BeHg4Se5 in I-4 / HSE06 / cell volume per atom: 26.3 Å^3/atom
chalcopyrite SnMgP2 / HSE06 / calculated electronic band gap: 2.15 eV
clinopyroxene CoCaSi2O6 / r2SCAN+U / largest local moment: 2.63 μB / magnetic polarization J: 0.00 T / energy change from FM to the most stable non-FM ordering: -2 meV per magnetic atom; vs measured: ordered moment = 3.3 μB (for Co, neutron powder diffraction)
Al17La2 in R-3m / r2SCAN+rVV10 / density ρ: 3.52 g/cc / signed distance to the hull of all other phases (positive above): 23 meV atom⁻¹ / E_coh per atom: 3.98 eV/atom / D(EF): 0.48 per eV per atom
wurtzite ZnO, nonmagnetic calculation / r2SCAN / calculated minimum direct band gap: 1.23 eV; vs measured: ZnO (P63mc): band gap = 3.2 eV (300 K)
Zr2Fe3Si in P63/mmc, (10-12) surface / r2SCAN / surface energy σ: 2.39 J/m²
Cu8InGa7O16 in C2/m, (20-1) surface / r2SCAN / surface energy σ: 0.82 J/m²
ordered Sn0.9375Si0.0625H4(010) in P1 / r2SCAN+rVV10 / surface energy σ: 0.09 J/m²
V4Mg2O9 in C2/c / r2SCAN / density ρ: 4.44 g/cc / signed distance to the hull of all other phases (positive above): 24 meV atom⁻¹ / E_coh per atom: 5.92 eV/atom
Y2TeS2 in Immm, (011) surface / r2SCAN+rVV10 / valence band maximum below the vacuum level: 5.93 eV
LaNi4Bi12 in Im-3 / r2SCAN+rVV10 / net spin moment: 0.00 μ_B/atom
BeY2CaO5 in Pna21 / an estimate of Ce³⁺'s light (PBEsol ΔSCF and a learned potential's force constants) / estimated Stokes shift for trivalent cerium: 0.31 eV / estimated spectral width of each of the two luminescence bands of trivalent cerium at room temperature: 234 meV
TlZnF3 in P63/mmc / r2SCAN / rigidity modulus: 26 GPa / Young's modulus: 70 GPa
TiCu3S4 in P-43m / r2SCAN / density ρ: 3.77 g/cc / signed distance to the hull of all other phases (positive above): 20 meV atom⁻¹ / E_coh per atom: 4.27 eV/atom / D(EF): 0.88 per eV per atom
LiNO3 in R-3c / r2SCAN+rVV10 / density ρ: 2.48 g/cc / signed distance to the hull of all other phases (positive above): -281 meV atom⁻¹ / E_coh per atom: 4.06 eV/atom; vs measured: density = 2310 kg/m³
Ti2NiO5 in Cmcm / r2SCAN+U (on a learned potential's structures, which DFT didn't relax again where its forces were small, with any size correction from that potential's own relaxations) (remark: here with no correction for the supercell's size) / 3D percolation barrier for vacancy-mediated O migration: 1.19 eV
Ta2SrBa3O9 in P-3m1 / HSE06 / calculated electronic band gap: 4.97 eV
Al4SbAs3 in P-43m / r2SCAN+rVV10 / bulk modulus K: 71 GPa
Sr4UN4 in C2/m / r2SCAN+rVV10 / cell volume per atom: 22.6 Å^3/atom
InSbSe in Pnma / r2SCAN+rVV10 / minimum directional electron effective mass: 0.14 m_0 / effective electron mass mn* in the direction of largest mass: 0.28 m_0 / energy separation to the next conduction band at the CBM: 0.43 eV / minimum interband spacing to the next-higher band over near-edge electron states: 0.28 eV / abs(Ec↑ − Ec↓): 0.00 eV / hole effective mass in the lightest direction: 0.50 m_0
V5Mg8O16 in P-1 / r2SCAN+U / bulk modulus K: 150 GPa
Co2WB4 in Immm / r2SCAN (remark: with spin-orbit coupling) / signed distance to the hull of all other phases (positive above): 42 meV atom⁻¹
La4GeAsTe2 in P2/m / r2SCAN+rVV10 / bulk modulus K: 62 GPa
ordered Ta0.6Nb0.4 in I4/mmm / optB86b-vdW / calculated electronic band gap: 0.00 eV